DFT results

r²SCAN predicts that Ba2FeAl2O6 (C2/m) has a maximum site-projected spin moment of 3.660 μB.
PBE+U gives GdCu3S3 (R-3) a maximum site-projected spin moment of 6.870 μB.
revPBE gives CdMn2O4 (Fddd) a maximum site-projected spin moment of 3.152 μB.
r2SCAN+rVV10 predicts that Fe2CoPd5 (P4/mmm) has a maximum site-projected spin moment of 3.393 μB.
rev-vdW-DF2 gives FeZnTe2 (P-4m2) a maximum site-projected spin moment of 2.693 μB.
GGA-PBE gives NbV4GaSn2 (I4/mcm) a maximum site-projected spin moment of 0.000 μB.
PBE+U gives Tl2Mn2O3 (P4_32_12) a maximum site-projected spin moment of 4.510 μB.
PBE+U gives Sr7NiPt2O12 (R32) a maximum site-projected spin moment of 1.780 μB.
PBE+U predicts that TlMn7O12 (Im-3) has a maximum site-projected spin moment of 4.000 μB.
PBE+U gives CdCoO2 (Pmc2_1) (spins alternating (001) planes) a maximum site-projected spin moment of 2.552 μB.
LDA+U predicts that CoNiF4 (Cmmm) (+2.4% biaxial strain in the (001) plane) (remark: doubtful: the cell isn't fully relaxed) has a maximum site-projected spin moment of 2.691 μB, a ΔE vs. the undeformed cell of -78.53 meV per atom and a direction-averaged in-plane stress σ_ip (positive for tension) of 2.027 GPa.
GGA-PBE predicts that Nb2ZrMoO8 (Pmm2) has a maximum site-projected spin moment of 1.506 μB.
r²SCAN predicts that LiPbCoF6 (P321) has a maximum site-projected spin moment of 3.220 μB.
r²SCAN gives CuZnCr4O8 (F-43m) a maximum site-projected spin moment of 2.850 μB.
r²SCAN gives CaCo11O16 (P-4m2) a maximum site-projected spin moment of 2.570 μB.
GGA-PBEsol gives NaGdSSe (R3m) a maximum site-projected spin moment of 6.774 μB.
PBE0@PBE predicts that antifluorite K2ReCl6 has a maximum site-projected spin moment of 2.174 μB. Experimentally, it has an ordered moment of 2.6 μB (for Re, 4.2 K).
GGA-PBEsol predicts that CdFe2O4 (I4_1/amd) (-2% biaxial strain in the (001) plane) has a maximum site-projected spin moment of 3.561 μB and a direction-averaged in-plane stress σ_ip (positive for tension) of -2.179 GPa.
revPBE gives MgNiTi2O6 (R3) a maximum site-projected spin moment of 1.512 μB.
GGA-PBE predicts that CsFeTe2 (C2/c) has a maximum site-projected spin moment of 2.958 μB and a hole effective mass (harmonic mean over directions) of 0.907 m_e.
GGA-PBE predicts that Zr2CoP2 (P6_3/mmc) has a maximum site-projected spin moment of 0.000 μB.
HSE gives CuMnO2 (P-1) (at 5 GPa) a maximum site-projected spin moment of 3.722 μB. Measurements on CuMnO2 (triclinic, magnetically ordered, P-1) at ambient pressure find an ordered moment of 3.05 μB (powder, for Mn, earlier neutron diffraction).
GGA-PBEsol predicts that NbVO4 (Cmmm) (+2.25% biaxial strain in the (001) plane, other dimensions held) (remark: not the ground state) has a maximum site-projected spin moment of 1.102 μB, a ΔE vs. the undeformed cell of 16.50 meV per atom and a direction-averaged in-plane stress σ_ip (positive for tension) of 10.43 GPa.
GGA-PBEsol gives MnO (R-3m) a maximum site-projected spin moment of 4.263 μB. Experiment gives MnO (R-3m) an ordered moment of 4.7 μB (NaCl type, rhombohedrally distorted, for Mn).